First-principles data

Ir3In5Be4S16 (P-1) | r²SCANh | calculated E_gap with SO coupling: 2.21 eV | energy above the convex hull of competing phases: 15 meV per atom
Hf11Ge5O32 (P-4) | HSE06 | calculated E_gap with SO coupling: 6.08 eV | density ρ: 9.18 g/cc | energy above the convex hull of competing phases: 27 meV per atom
PbLuO2F (Pnma), gap: HSE06, wavelength: 589, thickness: 500 | HSE06, changed by as much as spin-orbit coupling changes PBE's | calculated E_gap with SO coupling: 3.64 eV
AgAlTe2 (I-42d), gap: HSE06, wavelength: 589, thickness: 500 | HSE06, changed by as much as spin-orbit coupling changes PBE's | calculated E_gap with SO coupling: 1.95 eV; vs measured: band gap = 2.27 eV (300 K, room-temperature measurement quoted from Tell et al.)
Be2Mg3Te5 (Cmc21), gap: HSE06, wavelength: 589, thickness: 500 | HSE06, changed by as much as spin-orbit coupling changes PBE's | calculated E_gap with SO coupling: 3.18 eV
Cs2UO4 (I4/mmm), gap: HSE06, wavelength: 589, thickness: 500 | HSE06, changed by as much as spin-orbit coupling changes PBE's | calculated E_gap with SO coupling: 3.20 eV
Sc3RhO6 (R-3), gap: HSE06, wavelength: 589, thickness: 500 | HSE06, changed by as much as spin-orbit coupling changes PBE's | calculated E_gap with SO coupling: 3.86 eV
Ba5Ta4S15 (P63/mmc) | HSEsol | calculated E_gap with SO coupling: 0.67 eV | density ρ: 5.53 g/cc | energy above the convex hull of competing phases: 10 meV per atom
Sn2HfO6 (Pnnm), gap: HSE06, wavelength: 589, thickness: 500 | HSE06, changed by as much as spin-orbit coupling changes PBE's | calculated E_gap with SO coupling: 3.71 eV
GaInMgTe4 (I-4), gap: HSE06, wavelength: 589, thickness: 500 | HSE06, changed by as much as spin-orbit coupling changes PBE's | calculated E_gap with SO coupling: 1.98 eV